2H-SnS2, two-dimensional (2D) nanosheet, 3-layer
functional: LDA (VWN)
remark: doubtful: it includes the strain energy of another functional's geometry
cleavage energy: 0.2 J/m²

Nb2V2CN3 [Cm]
functional: PET-MAD-S 1.6 (machine-learned potential)
remark: without LO-TO splitting
highest zone-center phonon: 698 cm⁻¹

trigonal HfMoC [#156], N replacing C, 1 out of 9
functional: PBE
density of states within about 0.4 eV of the Fermi level: 0.553 states/eV per atom

monoclinic FeCoB2 [#11], (010) slab, 9.0 Å slab
functional: PBE
density of states within about 0.2 eV of the Fermi level: 0.631 states/eV per atom
spin polarisation near the Fermi level: -53.51 %
largest spin moment on one atom: 1.817 μB

Ga3PO7 [R3m]
functional: MS2
calculated widest gap near the Fermi level: 3.698 eV
calculated gap between filled and empty levels: 3.698 eV

trigonal ordered Ga0.5Al0.5N [#156]
functional: PBEsol+D3
calculated smallest direct gap: 2.943 eV

CdHgBr4 [P-4m2], Ag substituting for Cd, under +2% of biaxial strain in the (001) plane, 1 in 4
functional: PBE
remark: doubtful: it includes the strain energy of another functional's geometry
substitution energy: 2.5 eV

cubic Mg3Cu3As4 [#215], neutral Mg self-interstitial, 40-atom simulation cell
functional: LDA
density of states within about 0.4 eV of the Fermi level: 0.415 states/eV per atom

rhombohedral MgO2 [#166], (11-20) slab, 4.8 Å slab
functional: r²SCAN
remark: doubtful: it includes the strain energy of another functional's geometry
surface energy: 1.7 J/m²

LiBr [I4/mmm], under +2% of biaxial strain in the (001) plane
functional: HSE06@PBE
calculated widest gap near the Fermi level: 5.875 eV
calculated gap between filled and empty levels: 5.875 eV
measured: unstrained LiBr (NaCl structure, Fm-3m): band gap = 7.95 eV

trigonal In2AlAs2Sb [#156], (11-20) slab, 4.3 Å slab
functional: PBEsol
calculated smallest direct gap: 1.566 eV

tetragonal RuCoSi2 [#123]
functional: vdW-DF-cx
calculated band gap: 0.0 eV

tetragonal ordered Hf0.5Zr0.5O2 [#115], neutral Zr self-interstitial, 24 atoms per supercell, pure elements as reference
functional: LAK
remark: doubtful: it includes the strain energy of another functional's geometry
formation energy: 4.8 eV

Hf2GeSiO8 [C2], Ta substituting for Hf (site 2 of 2), 1 in 4
functional: BLYP
net spin moment of the cell: 1 μB
largest spin moment on one atom: 0.698 μB

rhombohedral CdGeN2 [#160], (11-20) slab, 6.7 Å slab
functional: PBE
ionization energy: 5.3 eV

tetragonal Ga2AlSb3 [#119], (100) slab, 4.4 Å slab
functional: r²SCAN
surface energy: 0.5 J/m²

bcc Fe, (111) slab, 5.6 Å slab
functional: AM05
magnetic moment: 2.5 μB per atom

monoclinic Bi2Sb2SeTe5 [#8]
functional: PET-OMAD-S (machine-learned potential)
formation energy: -0.2 eV per atom

rhombohedral CoAl3 [#166]
functional: PET-OMat-S (machine-learned potential)
bulk modulus: 103 GPa

rock-salt LaAs [Fm-3m], (110) surface, 19.7 Å film
functional: r²SCAN
density of states within about 0.2 eV of the Fermi level: 0.132 states/eV per atom

trigonal ordered Mg0.5Zn0.5O [#156], In replacing Zn, 1 out of 9
functional: r²SCAN
lattice constant a: 3.286 Å
lattice constant c: 5.187 Å
mean distance from the doped site to its 4 nearest neighbours: 2.105 Å
change in volume per atom: 2.550 %

orthorhombic Ta2O5 [#65], (010) slab, 6.5 Å slab
functional: PBEsol
surface energy: 0.8 J/m²

orthorhombic LiCuGa2S4 [#42]
functional: SevenNet-0 (machine-learned potential)
volume: 20 Å³ per atom

rhombohedral NaLaO2 [#166], Hg replacing Na, 1 out of 7
functional: PBEsol
lattice constant a: 3.664 Å
lattice constant c: 16.62 Å
mean distance from the doped site to its 6 nearest neighbours: 2.755 Å
change in volume per atom: 1.331 %

GeSi2N4 [Pm], C substituting for N (site 6 of 8), 1 in 16
functional: PBEsol
lattice constant a: 7.813 Å
lattice constant b: 2.996 Å
lattice constant c: 7.796 Å
mean distance from the doped site to its 3 nearest neighbours: 1.840 Å
change in volume per atom: 1.231 %

monoclinic Cd2MoWO8 [#3]
functional: HSE06@PBE
calculated widest gap near the Fermi level: 4.263 eV
calculated gap between filled and empty levels: 4.263 eV

trigonal MgCu3S2Se2 [#156], Ag replacing Mg, 1 out of 4
functional: PBE
density of states within about 0.4 eV of the Fermi level: 0.658 states/eV per atom

orthorhombic PdNiSi2 [#25], (110) slab, 9.1 Å slab
functional: r2SCAN+rVV10
calculated band gap: 0.0 eV

CdZnO2 [R3m], (11-20) surface, 6.9 Å film
functional: HSE06
calculated band gap: 2.2 eV

vacancy-ordered double perovskite Rb2TiCl6 [#225], (111) slab, 5.9 Å slab
functional: PBE
mean distance to the nearest neighbour: 2.601 Å
distance between the film's outermost nuclei: 2.736 Å
shortest distance between two atoms: 2.366 Å

monoclinic CoNbO4 [#12]
functional: PBEsol
volume: 12 Å³ per atom
measured: volume = 11.76 Å³/atom (diffraction)

trigonal Hg3Zn2CdS3Se3 [#157], (10-10) slab, 6.2 Å slab
functional: Stillinger-Weber (force field)
surface energy: 0.8 J/m²